Calculated properties

Ta-Mo compound TaMo (Imma) by r2SCAN => ρ 13.77 g/cc, energy relative to competing phases 13 meV/atom, cohesive energy per atom 6.98 eV per atom, density of states at the Fermi level 0.55 per eV per atom
PbBiO2Cl (Pnma) by r2SCAN+rVV10 => V/N 19.3 A^3/atom [experiment: PbBiO2Cl (Cmcm): volume = 19.49 Å³/atom (diffraction)]
Ag2PbTe2 (P-3m1) by r2SCAN => calculated direct band gap 1.09 eV
BeSiAs2 (010) (Pmc2_1) by r2SCAN => ionisation energy 5.15 eV
thallium lead lanthanum selenide (TlPb4LaSe6) (I4_1/amd), temperature: 600, bands: hse06, carriers: holes, doping: 19 by AMSET without the carriers' screening of phonons (r2SCAN's bands fitted to HSE06's, with spin-orbit coupling) => hole mobility at 600 K (AMSET) 12 cm2/V·s, μh (AMSET, 600 K, second-best axis) 18 cm2/V·s, fraction of hole scattering due to polar phonons in the pure crystal at 600 K 96 %, intrinsic hole–polar-phonon scattering rate at 600 K 264.0 per ps, μp from AMSET at 600 K and 10¹⁹ holes/cm³ 12 cm2/V·s, p-type conductivity at p = 10¹⁹ cm⁻³ and 600 K (AMSET) 23 S/cm
Ca3GeSe4 (R-3m) by r2SCAN+rVV10 => shear elastic modulus 38 GPa, elastic modulus (E) 92 GPa
indium tantalum molybdenum selenide (In4Ta4MoSe10) (P-3m1) by rev-vdW-DF2 => net spin moment 0.00 μ_B/atom
Cs2CoSnO4 (I-4) by r2SCAN+U (remark: the magnetic order is undecided) => net spin moment 0.00 μ_B/atom
scandium aluminum germanide (Sc3Al8Ge) (Pmmm), (112)-oriented surface by r2SCAN => surface energy σ 1.22 J/m^2
Ca3Mg2Al4Si4P2 (C2/m) by r2SCAN => ρ 2.35 g/cc, energy relative to competing phases 12 meV/atom, cohesive energy per atom 3.91 eV per atom, density of states at the Fermi level 0.01 per eV per atom
Rb2Ba2FeNb3O12 (R3m) by r2SCAN+U => highest magnetic moment on any atom 4.05 μ_B, magnetization 0.00 T, energy advantage of parallel spin alignment over the best alternative arrangement -19 meV per magnetic atom
nickel aluminum silicide (Ni2AlSi3) (I-42d) by r2SCAN => V/N 13.2 A^3/atom